Experiment gives Bi2Mo3O12 (P21/c) a static permittivity of 19 (ceramic, at microwave frequency). We ran PBE on dibismuth trimolybdenum dodecaoxide [#14] (remark: it relaxed far from the starting structure) and found that its static dielectric constant is 39. In the lab, ZnGeP2 (I-42d) shows a static permittivity of 11.48 (chalcopyrite). We ran revPBE+D3 on chalcopyrite-type zinc germanium phosphide and found that its static dielectric constant is 13. In the lab, Na2WO4 (Fd-3m) shows a static permittivity of 5.8 (ceramic, microwave frequency, cold sintered, over 92% dense). When spinel sodium tungstate is calculated with revPBE, the static dielectric constant is 7. Experiment gives Ag2Mo2O7 (P-1) a static permittivity of 13.3 (ceramic, microwave, sintered at 460 C). We ran PBE on Ag2Mo2O7 [P-1] (remark: it relaxed far from the starting structure) and found that its static dielectric constant is 15. As measured, NaCl (Fm-3m) has a static permittivity of 5.62 (293 K, at 2 MHz). When sodium chloride is calculated with revPBE, the static dielectric constant is 8. When MgAl2O4 (Fd-3m) is measured, the static permittivity is 7.9 (polycrystal, 96.6% dense, 295 K, Hakki-Coleman microwave resonator). We ran PBE0 on MgAl2O4 spinel [Fd-3m] and found that its static dielectric constant is 8. As measured, MnNb2O6 (Pbcn) has a static permittivity of 20.9 (ceramic, at 6.8 GHz). When manganese niobate [#60] is calculated with BLYP, the static dielectric constant is 30. Experiment gives GeS (Pnma) a static permittivity of 25.1 (along c). We ran r2SCAN+rVV10 on orthorhombic germanium monosulfide [#62] and found that its static dielectric constant is 18. In the lab, SmAlO3 (Pnma) shows a static permittivity of 20 (perovskite, ceramic, at microwave frequency). We ran r2SCAN0 on samarium aluminate perovskite and found that its static dielectric constant is 18. As measured, Sb2Se3 (Pnma) has a static permittivity of 110 (at 10 GHz, approximate). When antimonselite (antimony triselenide) is calculated with PBE, the static dielectric constant is 65. Experimentally, Ba(N3)2 (P21/m) has a static permittivity of 7.7. When barium azide [#11] is calculated with HSE06, the static dielectric constant is 8. In the lab, LiZnNbO4 (P4322) shows a static permittivity of 14.6 (powder, microwave resonance at 8.7 GHz). When tetragonal spinel lithium zinc niobate [#95] is calculated with r2SCAN, the static dielectric constant is 16.